DFT results

At the r2SCAN0 level, perovskite KTaO<sub>3</sub> shows a volume of 12.5 A^3/atom. Experimentally, KTaO3 (Pm-3m) has a volume of 12.69 Å³/atom (298 K, diffraction).
At the GGA-PBE level, BaTe<sub>4</sub>O<sub>9</sub> [C2/c] shows a unit cell dimension a of 20.350 Å, a lattice parameter b of 4.592 Å, a cell length c of 23.401 Å and a crystallographic angle β of 111.93 deg.
At the rVV10 level, WB<sub>4</sub> [P6<sub>3</sub>/mmc] shows a unit cell dimension a of 2.966 Å and a cell length c of 11.037 Å.
At the LAK level, kagome metal CsTi<sub>3</sub>Bi<sub>5</sub> shows a unit cell dimension a of 5.924 Å and a cell length c of 9.882 Å.
At the LAK level, Ca<sub>2</sub>Fe<sub>2</sub>O<sub>5</sub> [Pnma] shows a volume of 12.6 A^3/atom. Experimentally, it has a volume of 12.38 Å³/atom (diffraction).
At the vdW-DF3-opt2 level, Ti<sub>5</sub>Ge<sub>3</sub> [P6<sub>3</sub>/mcm] shows an enthalpy of formation of -0.72 eV/atom. Experimentally, Ti5Ge3 (P63/mcm) has a formation enthalpy of -558.4 kJ/mol (powder, 298 K, Knudsen effusion mass spectrometry).
According to r2SCAN0, Tb<sub>4</sub>GaSbS<sub>9</sub> [Aea2] has a unit cell dimension a of 13.498 Å, a lattice parameter b of 13.870 Å and a cell length c of 14.119 Å. As measured, it has a = 13.53, b = 13.85, c = 14.05 Å (293 K, diffraction, on the paper's own axes).
According to revPBE, B1 KBr has a bulk modulus K of 11 GPa. In the lab, KBr (Fm-3m) shows a bulk modulus of 15.4 GPa (adiabatic).
At the rev-vdW-DF2 level, BaSnS<sub>2</sub> [P2<sub>1</sub>/c] shows a unit cell dimension a of 6.109 Å, a lattice parameter b of 12.175 Å, a cell length c of 6.255 Å and a crystallographic angle β of 96.55 deg. In experiments on BaSnS2 (P21/c), a = 6.092, b = 12.162, c = 6.246 Å (monoclinic, P21/c setting, powder XRD, on the paper's own axes).
According to LDA, CaB<sub>6</sub> [Pm-3m] has a modulus of elasticity in shear (isotropic) of 86.9 GPa, a Young's modulus of a randomly oriented polycrystal of 221 GPa, an isotropic transverse contraction ratio of 0.269, an elastic stiffness coefficient c<sub>11</sub> of 461 GPa, an elastic stiffness coefficient c<sub>12</sub> of 8.0 GPa and an elastic stiffness coefficient c<sub>13</sub> of 8.0 GPa. In experiments on it, the Young's modulus is 451 GPa (CaB6 type).
At the vdW-DF3-opt2 level, Rb [Im-3m] shows a volume of 83.8 A^3/atom. In the lab, it shows a volume of 88.70 Å³/atom (90 K, diffraction).
At the revPBE+D3 level, Li<sub>2</sub>ZrF<sub>6</sub> [P-31m] (remark: the highest of several in any direction) shows an ω<sub>LO</sub>(q → 0) of 609 cm-1.
At the BEEF-vdW level, LuAg2 [I4/mmm] shows an enthalpy of formation of -0.28 eV/atom.
At the PET-OMATPES (a learned potential that was trained on r2SCAN), at its own relaxed structure and not DFT's level, ZnWO<sub>4</sub> [P2/c] shows an enthalpy of formation of -2.10 eV/atom. In experiments on ZnWO4 (P2/c), the formation enthalpy is -2.126 eV/atom (298 K, Kubaschewski's thermochemical tables).
At the r2SCAN+D4 level, Cr<sub>2</sub>AlC MAX phase [P6<sub>3</sub>/mmc] (remark: in its own antiferromagnetic order) shows a net magnetization of 0.00 μ_B/atom.
According to HSE, cubic vacancy-ordered double perovskite Rb<sub>2</sub>TeI<sub>6</sub> (at the r2SCAN+rVV10 geometry) has a calculated E<sub>g</sub>^dir of 2.10 eV.